Simulation summary

[PBE] BaSnO2 in P4mm, -1.5% biaxial strain in the (001) plane: calculated bandgap = 1.13 eV
[HSE06@PBE] Na2Bi2Te3Se in Imm2: calculated Eg^dir = 0.895 eV
[r2SCAN] NbW2Mo3C6 in P3m1: E_form = -0.22 eV atom⁻¹
[r2SCAN] Ga3AlB2N6 in Cm: average electron effective mass = 0.37 m_0
[GFN1-xTB (tight binding)] zinc-blende boron phosphide, -2.4% biaxial strain in the (110) plane: cell volume per atom = 11.5 Å^3/atom [experiment: unstrained BP (F-43m): volume 11.77 Å³/atom (diffraction)]
[PBEsol] orthorhombic barium titanate, -0.8% biaxial strain in the (001) plane: longest Ti–X distance (X = first-shell neighbor) = 2.158 Å, strain perpendicular to the (001) plane = 0.426 %
[PBE] CuNbO3 in R-3c: calculated bandgap = 0.33 eV [experiment: CuNbO3 (C2/m): optical gap 2.0 eV (at an unstated temperature)]
[PBEsol] ScMn2AlAs in I4mm: N(E) within ~0.2 eV of EF = 0.654 states/eV per atom, spin polarization near the Fermi level = -3.89 %, maximum atom-resolved spin moment = 2.092 μB
[r2SCAN] LuAP in P63/mmc, -0.5% biaxial strain in the (10-10) plane: cell volume per atom = 11.3 Å^3/atom
[PBEsol] dicobalt silicide in P-62m, at 5 GPa: N(E) within ~0.2 eV of EF = 0.896 states/eV per atom, spin polarization near the Fermi level = -43.91 %, maximum atom-resolved spin moment = 1.009 μB
[EAM (force field)] B2 CuZr, +2% biaxial strain in the (111) plane: cell volume per atom = 17.2 Å^3/atom
[PBE] GeSi4C4Sn in Imm2, +3% biaxial strain in the (001) plane, other dimensions held (remark: doubtful: the k-mesh, or the interpolation on it, may be too coarse): N(E) within ~0.2 eV of EF = 0.140 states/eV per atom
[TPSS] In8P3As2Sb3 in Pm: calculated bandgap = 0.00 eV
[r2SCAN+D3(BJ)] CsCu3S2 in P-3m1: average electron effective mass = 0.47 m_0
[PBEsol] rutile NiF2 in P42/mnm, +1.6% biaxial strain in the (001) plane: magnetization M = 0.00 Bohr magnetons per atom
[MS2] ordered W0.5Mo0.5Al5 in P312, at 4 GPa: N(E) within ~0.4 eV of EF = 0.169 states/eV per atom